Crystal, Symmetry, Method, Bulk modulus B_0 [GPa], measured
AlFe3Te2, "P63/mmc, hexagonal", r2SCAN meta-GGA, 29, -
Sn2Te3, "R-3m, rhombohedral", GGA-PBEsol, 46, -
Sr3AlHO4, I4/mcm, r2SCAN meta-GGA, 93, -
GaRu4Ge3, "Im-3m, cubic", r2SCAN meta-GGA, 234, -
YCaO2, "P4/mmm, tetragonal", r2SCAN+rVV10, 146, -
BeWH4CO4, F-43m, r2SCAN+rVV10, 93, -
ZnCaGe, "P63/mmc, hexagonal", GGA-PBEsol, 55, -
Al7Au24La16Sr, "Cm, monoclinic", r2SCAN meta-GGA, 74, -
vanadium dioxide, "I4/m, tetragonal", r2SCAN meta-GGA, 147, "VO2 (monoclinic M1, P21/c): bulk modulus 194 GPa (single crystal, 300 K, single-crystal XRD equation of state)"
W12Y11SbO48, "Cm, monoclinic", r2SCAN+U, 190, -
Bi7Y8Te9, "Cmm2, orthorhombic", r2SCAN+rVV10, 64, -
ZnSbO3F, "Cm, monoclinic", r2SCAN+rVV10, 178, -
AlCoLu, "Pnma, orthorhombic", GGA-PBEsol, 108, -
Rb2In3Re5O20, C2/c, r2SCAN meta-GGA, 19, -
AgMo4B4Sb, "I-42m, tetragonal", r2SCAN meta-GGA, 181, -
Mg3S2O12Se, "I41/amd, tetragonal", r2SCAN meta-GGA, 98, -
Hf2TlS4, "P2/c, monoclinic", r2SCAN meta-GGA, 41, -
FeVB6, "P63/mmc, hexagonal", r2SCAN meta-GGA, 205, -
In31MnAs31Se, "R3m, rhombohedral", r2SCAN+rVV10, 60, -
Y2Ca3SiS4, "C2/m, monoclinic", r2SCAN meta-GGA, 63, -
Ni6GeP2, "P-62m, hexagonal", r2SCAN meta-GGA, 197, -
Ta2Sn2O7, "P2/c, monoclinic", r2SCAN meta-GGA, 35, -
Sr4Ce4O13, "Pm, monoclinic", r2SCAN meta-GGA, 120, -
Bi2LaO4I, "P4/mmm, tetragonal", r2SCAN+rVV10, 71, -
CaTiTeO6, P21/c, r2SCAN meta-GGA, 116, -
LiHfPd2, I4/mmm, r2SCAN meta-GGA, 132, -
AlAc3O6, "P21/c, monoclinic", r2SCAN meta-GGA, 137, -
TaK3Te4, "Pmn21, orthorhombic", r2SCAN+rVV10, 14, -
CrTi2O5, P-1, r2SCAN+U, 204, -
Al4GeSb2Te, "I-42m, tetragonal", r2SCAN+rVV10, 57, -
NaLiS, P4/nmm, r2SCAN meta-GGA, 38, -
TiHf2C3, "P-3m1, trigonal", r2SCAN meta-GGA, 247, -